tetragonal MgAg5Cd4 (No. 123); DFT (PBEsol); volume per atom: 18.0 Å³/atom
rhombohedral MgSb2TiS6 (No. 146); SevenNet-l3i5 (machine-learned potential); volume per atom: 22.8 Å³/atom
rhombohedral SnSb2O4 (No. 166), at 1 GPa; r²SCAN+D3(BJ); density of states at the Fermi level: 0.167 states/eV per atom
PtNi2GeSi2 (Pm); DFT (PBEsol); mean radius of the first coordination shell around the platinum site: 2.594 angstrom
LiAgMgTe2 (C2/m); PET-OMat-S (machine-learned potential); Voigt–Reuss–Hill shear modulus: 11.35 GPa; E_VRH: 30.12 GPa
NbZrSi2O8 (I-4m2), +3% biaxial strain in the (110) plane; DFT (PBEsol); lattice parameter a: 6.568 angstrom; length of lattice vector c: 6.102 angstrom; crystallographic density Dx: 4.658 g/cc; average nearest-neighbor distance: 1.725 angstrom; minimum first-shell coordination distance d_min of Zr: 2.132 angstrom; d_max from Zr to its first coordination shell: 2.287 angstrom
rhombohedral Ti2TaNbCo8 (No. 160), at 5 GPa; DFT (PBE); electronic density of states near the Fermi level (within about 0.4 eV): 1.431 states/eV per atom
trigonal Zn3SeTe2 (No. 156); DFT (LDA); volume per atom: 25.9 Å³/atom
rhombohedral CsLiClBr (No. 160), at 1.5 GPa; DFT (PBE); volumetric change: -7.812 %
trigonal Rb2PtC2 (No. 164), on the lattice of Cs2PtC2; CHGNet 0.3.0 (machine-learned potential) (remark: without LO-TO splitting); highest Γ-point phonon frequency: 1742 cm^-1; vs expt.: unstrained Rb2PtC2 (P-3m1): highest zone-centre phonon = 1833 cm⁻¹ (powder, Raman)
trigonal Ge11C (No. 156), +1.6% biaxial strain in the (0001) plane; optB86b-vdW; calculated band-gap energy: 0.00 eV
monoclinic Ga2AlBSb4 (No. 8); DFT (LDA); volume per atom: 25.1 Å³/atom